{"formula": "B11 ZrAg", "xc": "DFT (r2SCAN)", "bulk modulus [GPa]": 115}
{"formula": "CuPdNiSn", "sg": "F-43m", "xc": "DFT-PBEsol", "density of states within about 0.2 eV of the Fermi level [states/eV per atom]": 0.502, "mean Fermi velocity [10⁵ m/s]": 6.953}
{"formula": "Ru2MoSi6", "sg": "I4/mmm, #139", "xc": "MACE-MPA-0 (machine-learned potential)", "formation energy [eV/atom]": -0.32}
{"formula": "B2 ScCd", "sg": "Pm-3m", "xc": "DFT-PBEsol", "density [g/cm³]": 6.169, "mean distance to the nearest neighbour [Å]": 3.019, "lattice constant a [Å]": 3.486, "mean distance from the Sc site to its 12 nearest neighbours [Å]": 3.175, "experimental value": "a = 3.513 Å (CsCl type, 298 K)"}
{"formula": "Zr2CuZnSi4", "sg": "P-4m2", "xc": "PET-OMAD-S (machine-learned potential)", "bulk modulus [GPa]": 124}
{"formula": "wurtzite SiC", "case": "wurtzite-type initial configuration", "xc": "WC", "remark": "doubtful: it includes the strain energy of another functional's geometry", "energy relative to the P63mc (form 1) structure [meV/atom]": 3.06}
{"formula": "LiDyS2", "sg": "R-3m, #166", "xc": "PET-OMat-S (machine-learned potential)", "formation energy [eV/atom]": -1.86}
{"formula": "Hf2PdPtGeSi", "sg": "Pmm2, #25", "xc": "DFT (LDA)", "calculated smallest direct gap [eV]": 0.854}
{"formula": "In4TeSeS2", "case": "free-standing 2D crystal, uniaxial ΔL/L0 = +1% along the in-plane direction orthogonal to a shortest lattice vector", "xc": "GLLB-SC", "electron effective mass [m_e]": 0.24}
{"formula": "NiPdAs", "sg": "P-62m", "xc": "DFT-PBE", "volume [Å³/atom]": 14.2}
{"formula": "Mg4PI5", "sg": "P-62m, #189", "xc": "DFT-PBE", "calculated smallest direct gap [eV]": 1.349}
{"formula": "In3Ga2As5", "sg": "Cm, #8", "case": "-3% biaxial strain parallel to (100)", "xc": "DFT-PBE", "energy relative to the unstrained cell [meV/atom]": 17.84, "mean in-plane stress, positive in tension [GPa]": -3.466}
{"formula": "EuB2C", "sg": "Pbam, #55", "xc": "PBE+U", "formation energy [eV/atom]": -0.21}
{"formula": "Al2NP", "sg": "P3m1, #156", "case": "at the lattice parameters of Ga2NP", "xc": "DFT-PBE", "shear modulus (Hill average) [GPa]": 52.52, "Young's modulus (Hill average) [GPa]": 131.4, "elastic constant C11 [GPa]": 147.4, "elastic constant C12 [GPa]": 60.92, "elastic constant C13 [GPa]": 42.54, "elastic constant C33 [GPa]": 210.4}
{"formula": "Si8GeCSn6", "sg": "Cm", "case": "+2.4% uniaxial strain along [001]", "xc": "DFT-PBE", "volume [Å³/atom]": 24.6}
{"formula": "ScInN2", "sg": "P-3m1, #164", "case": "-1.2% strain applied along the [0001] axis", "xc": "DFT (LDA)", "calculated smallest direct gap [eV]": 1.080}
{"formula": "InN", "sg": "P63/mmc, #194", "xc": "DFT (r2SCAN)", "volume [Å³/atom]": 13.0, "experimental value": "InN (P63mc): volume 15.39 Å³/atom (diffraction)"}
{"formula": "DyNiSb", "sg": "F-43m", "xc": "hybrid DFT (HSE06)", "magnetic moment [μB/atom]": 1.67}
{"formula": "delta-MoN", "sg": "P63mc, #186", "xc": "TPSS", "volume [Å³/atom]": 10.1, "experimental value": "volume 10.01 Å³/atom (diffraction)"}
{"formula": "RbFeF4", "sg": "Pmmn, #59", "xc": "PBE+U", "largest spin moment on one atom [μB]": 4.400}
{"formula": "TaNbS2Te2", "sg": "P-6m2", "xc": "DFT (LDA)", "remark": "doubtful: it includes the strain energy of another functional's geometry", "formation energy [eV/atom]": -0.75}
{"formula": "Co3NiSi8", "sg": "Cmmm", "case": "at 4 GPa", "xc": "DFT-PBE", "density of states within about 0.4 eV of the Fermi level [states/eV per atom]": 0.272}
{"formula": "SrCaO2", "sg": "P-6m2, #187", "xc": "GW (G₀W₀@PBE)", "calculated smallest direct gap [eV]": 4.809}
{"formula": "PbMnCl2I2", "case": "free-standing 2D crystal, biaxial in-plane strain ε = +2.4%", "xc": "HSE03", "largest spin moment on one atom [μB]": 4.559}
{"formula": "4H-Ge", "xc": "GFN1-xTB (tight binding)", "volume [Å³/atom]": 24.4, "experimental value": "Ge (Fd-3m): volume 22.64 Å³/atom (298 K, diffraction)"}
{"formula": "Ga3AlO6", "sg": "Cm, #8", "case": "-1.6% biaxial strain parallel to (001)", "xc": "PET-OMat-S (machine-learned potential)", "energy relative to the unstrained cell [meV/atom]": 5.856, "mean in-plane stress, positive in tension [GPa]": -5.542}
{"formula": "Li2BaMgP2O8", "sg": "P-3, #147", "xc": "revPBE+D3(BJ)", "remark": "doubtful", "hole mass (harmonic mean over directions) [m_e]": 3.177}
{"formula": "LiNbO3-type LiTaO3", "case": "+1.5% biaxial strain parallel to (0001)", "xc": "DFT (r2SCAN)", "calculated smallest direct gap [eV]": 4.200, "experimental value": "unstrained LiTaO3 (R3c): smallest direct gap 4.9 eV (298 K)"}
{"formula": "MgCaO2", "sg": "R-3m", "xc": "DFT-PBE", "volume [Å³/atom]": 12.0}
{"formula": "W2MoCrN4", "sg": "P-3m1, #164", "case": "-0.75% strain applied along the [11-20] axis", "xc": "MACE-MPA-0 (machine-learned potential)", "volume [Å³/atom]": 9.7}
{"formula": "Zn4GeSiO8", "sg": "I-4, #82", "xc": "DFT-PBEsol", "elastic constant C33 [GPa]": 165.2, "elastic constant C44 [GPa]": 60.85, "Poisson's ratio (Hill average)": 0.360, "longitudinal speed of sound in a polycrystal [km/s]": 6.085, "transverse speed of sound in a polycrystal [km/s]": 2.844, "elastic Debye temperature [K]": 419.6}
{"formula": "HfNbSi4", "sg": "F222, #22", "xc": "PET-OMAD-S (machine-learned potential)", "remark": "without LO-TO splitting", "highest zone-center phonon [cm-1]": 385}